1. NaCl-type SnSe (0 0 1), thickness t = 9.0 Å: GGA-PBEsol E_vac − E_CBM 3.9 eV; vs experimental value: SnSe (orthorhombic (GeS-type, Pnma)): electron affinity = 4.03 eV ((100) face, photoemission plus optical absorption)
2. InBP2 in R3m, (11-20) surface, 5.4 Å film: r²SCAN+rVV10 E_vac − E_CBM 4.1 eV